Calculations on RuNbO4 (Cmmm) (at 15 GPa) with BLYP (remark: doubtful) yield a maximum local spin moment of 0.001 μB.
With B3LYP, we obtain for SrMnBi2 (No. 119) ([110] axis strained uniaxially by +1.5%) a maximum local spin moment of 4.154 μB. When SrMnBi2 (I4/mmm) is measured, the ordered moment is 3.75 μB (for Mn, at 10 K, by neutron diffraction, on a single crystal).
With r²SCAN, we obtain for Ba4Cr3O10 (No. 139) a maximum local spin moment of 2.420 μB.
With PBE+U, we obtain for MnReO5 (No. 62) a maximum local spin moment of 3.960 μB.